DFT results

DFT-LDA run on tetragonal SrTiO3 (#99) finished: calculated minimum direct band gap = 2.190 eV [observed: SrTiO3 (Pm-3m): smallest direct gap = 3.85 eV (spectroscopic ellipsometry at room temperature)]